cubic RbCuH2 in Fd-3m was studied in PBEsol, where its mean electron mass equals 0.23 m_e.
Within r²SCAN, Ca3ScCu3Au in I4/mmm is found to have an energy of formation of -0.25 eV/atom.
Within HSE06, orthorhombic ordered Ba2Mg0.5Zn0.5Bi2 in I222 is found to have a density of 6.322 g/cm³, a mean distance to the nearest neighbour of 3.121 Å, a lattice constant a of 7.171 Å, a lattice constant b of 7.436 Å, a lattice constant c of 14.53 Å and a mean distance from Mg to its 4 nearest neighbours of 2.927 Å.
Within r²SCAN, the (110) surface of Ba5AuAg4 in P4/mmm (5.6 Å film) is found to have a mean distance to the nearest neighbour of 3.240 Å, a distance between the film's outermost nuclei of 3.196 Å and a shortest distance between two atoms of 3.203 Å.
A (100) film of Ba3Sr2Pt (about 9 Å thick (on the ordered crystal's own axes), with La for the outermost Ba) was studied in HSE06, where its work function equals 2.77 eV.
A titanium substitutional on gallium in rhombohedral gallium(II) sulfide in R-3m (Ti doping level: 12.5%) was studied in optB86b-vdW, where its net spin moment of the cell equals 1 μB and its largest spin moment on one atom equals 0.754 μB.
Within r²SCAN, a neutral platinum antisite on the yttrium site in tetragonal YPtAg2 in I4/mmm (supercell size: 36 atoms) is found to have a density of states within about 0.4 eV of the Fermi level of 0.368 states/eV per atom.
Within PBEsol, a mercury substitutional on aluminum (next to 6 Al and 6 Co) in rhombohedral Co3CuAl3 in R3m (Hg doping level: 8.33%) is found to have a lattice constant a of 2.671 Å, a lattice constant c of 42.56 Å, a mean distance from the doped site to its 12 nearest neighbours of 2.636 Å and a change in volume per atom of 1.920 %.
monoclinic Zr2Mo3Ge4 in P2_1/c was studied in HSE06 (remark: doubtful: it includes the strain energy of another functional's geometry), where its energy of formation equals -0.51 eV/atom.
Within HSEsol, the (010) surface of Ga2S2Te in Cc (13.9 Å film) is found to have a computed smallest direct gap of 1.755 eV.
Ag2Ga2SSe3 in C2 was studied in PET-OMat-S (machine-learned potential), where its volume equals 24.8 Å³/atom.
A neutral platinum antisite on the bismuth site in tetragonal Pt5SiBi in P4/mmm (pure-element reservoirs, 28-atom supercell) was studied in r²SCAN, where its defect formation energy equals 0.06 eV.
Within EV93, a (010)-oriented surface of monoclinic Zr2NiSi2 in C2/m (3.9 Å thin film) is found to have a computed band gap of 0.00 eV.
Within PBEsol, orthorhombic La2OS2 in Cmc2_1 is found to have a volume of 22.2 Å³/atom.
pyrite lithium superoxide was studied in r²SCAN (remark: doubtful), where its shortest distance between two atoms equals 1.330 Å.
A (11-20)-oriented surface of rhombohedral BaSrPtZn in R3m (4.4 Å thin film) was studied in LDA, where its work function equals 2.76 eV.
rhombohedral Sb3Se4 in R-3m was studied in LDA (remark: without LO-TO splitting), where its top optical phonon equals 175 cm-1.
Na substituting for Ta in TaGe2 in P6222 (11.1% Na) was studied in HSE06, where its density of states within about 0.4 eV of the Fermi level equals 0.256 states/eV per atom.
A sheet of BaBi2F12 in P-1 (2 layers) was studied in PBEsol+D3(BJ), where its computed smallest direct gap equals 2.699 eV.
The (11-20) surface of Ti2CoAl in R3m (8.5 Å film) was studied in PBEsol, where its surface energy equals 1.73 J/m2.
A neutral missing chlorine atom in tetragonal BaPbCl4 in P4/mmm (pure-element reservoirs, 24-atom supercell) was studied in PBEsol (remark: doubtful: the cell isn't fully relaxed), where its defect formation energy equals 3.59 eV.
A hafnium substitutional on scandium in rhombohedral Lu2ScAlO6 in R3 (1 in every 4 substituted) was studied in r2SCAN+rVV10, where its computed widest gap near the Fermi level equals 3.414 eV and its computed gap between filled and empty levels equals 0.915 eV.
tetragonal Ta3Ir3RuAl in I4/mmm was studied in PET-OMat-S (machine-learned potential), where its energy of formation equals -0.64 eV/atom.
A (010) slab of Nb3Pd (≈9-Å-thick layer, film plane {110} in the underlying cubic frame, outermost Nb exchanged for Cr) was studied in r²SCAN, where its computed band gap equals 0.00 eV.
A molybdenum substitutional on iron (site 1 of 2) in orthorhombic ferroferric oxide in Cmcm (1 in every 18 substituted) was studied in HSE06 (remark: not the ground state; doubtful), where its net spin moment of the cell equals 76 μB and its largest spin moment on one atom equals 4.144 μB.
monoclinic tungsten sulfoselenide in Cm was studied in r2SCAN+D3(BJ), where its energy of formation equals -0.79 eV/atom.
Within HSE06, a phosphorus substitutional on selenium in stannite copper zinc germanium selenide (1 in every 16 substituted) is found to have a computed widest gap near the Fermi level of 0.663 eV and a computed gap between filled and empty levels of 0.000 eV. When undoped Cu2ZnGeSe4 (I-4) is measured, the band gap is 1.38 eV (powder, diffuse reflectance).
Within PET-OMat-S (machine-learned potential), tetragonal Fe2Co2Ni in I4mm is found to have a bulk modulus of 152 GPa.
tetragonal PtCo2RuAl4 in I4/mmm was studied in PET-OMat-S (machine-learned potential), where its bulk modulus equals 184 GPa.
Be substituting for B (6-fold site) in alpha-B in R-3m (2.08% Be) was studied in PBE0, where its net spin moment of the cell equals 1 μB and its largest spin moment on one atom equals 0.252 μB.
A sheet of W2Mo3S5Se5 in Cm (2 layers) was studied in rVV10, where its computed smallest direct gap equals 1.324 eV.
A (110) slab of Pd2AgGa (about 8 Å thick, with lithium in place of the outermost silver) was studied in HSE06 (remark: doubtful), where its density of states within about 0.2 eV of the Fermi level equals 0.220 states/eV per atom.